DFT results

- ZnBaAsH (P4/nmm): HSE elastic Debye temperature θD 272.6 K
- scheelite-type MoCaO₄, +0.5% isotropic strain within the (110) plane: vdW-DF-C09 mean atomic volume 12.7 Å³/atom [measured: unstrained MoCaO4 (I41/a): volume = 12.98 Å³/atom (diffraction)]
- CuNbBaAs₂ (I4̄m2): HSE computed band-gap energy 0.00 eV
- ordered Sn₀.₅Ge₀.₅O₂ (Cmmm), +1.5% isotropic strain within the (001) plane: evGW@r2SCAN computed minimum vertical band gap 3.505 eV
- SnMn₂ (I4/mmm): HISS (remark: doubtful; without LO-TO splitting) highest-frequency Γ mode without LO–TO splitting 179 cm-1
- PbSi2Ge3 (P3m1): r²SCAN heat of formation 0.19 eV/atom
- BaFeSeO6 (P312), on the lattice of BaFeTeO6: TASK (remark: doubtful: the cells may be in different spin or electronic states, so their differences needn't come from the stated change) computed band-gap energy 0.00 eV
- RhAsSe (P2₁3): r²SCAN mean atomic volume 17.7 Å³/atom
- RuLiAs₂O₆ (R3): GGA-PBEsol (remark: not the ground state) mean atomic volume 12.8 Å³/atom
- rock-salt GaN (Fm-3m), +4.5% biaxial strain in the (110) plane: r²SCAN mean atomic volume 10.1 Å³/atom [measured: unstrained GaN (P63mc): volume = 11.52 Å³/atom (diffraction)]
- RhMo₃Ti₄ (Pmmm): HSE computed band-gap energy 0.00 eV
- CdAgKS₂ (P2/c): LDA (remark: doubtful: it includes the strain energy of another functional's geometry) heat of formation -0.68 eV/atom
- L12 Pd₃Ti, +2% isotropic strain within the (001) plane: revTPSS average DOS within approximately ±0.2 eV of the Fermi level 0.536 states/eV per atom, Fermi-surface average of vF 2.125 10⁵ m/s, energy relative to the unstrained structure 8.903 meV atom⁻¹, mean in-plane stress σ∥ (positive = tensile) 5.104 GPa
- YLa₃O₈ (Cm): GGA-PBEsol lowest optical-branch frequency at the BZ center (negative for an imaginary mode) 105.1 cm-1, orientationally averaged electronic relative permittivity εr,∞ 4.452, n∞ (orientational average) 2.110
- Cu₄AuRh (F4̄3m): HSE average DOS within approximately ±0.2 eV of the Fermi level 0.279 states/eV per atom, G_Hill 57.78 GPa, polycrystalline Young's modulus (Hill) 154.1 GPa, elastic stiffness coefficient c11 213.4 GPa, elastic stiffness coefficient c12 124.5 GPa, elastic stiffness coefficient c44 68.88 GPa
- NbCrBa₂SO₅ (I4mm): HSE (remark: not the ground state) mean atomic volume 14.7 Å³/atom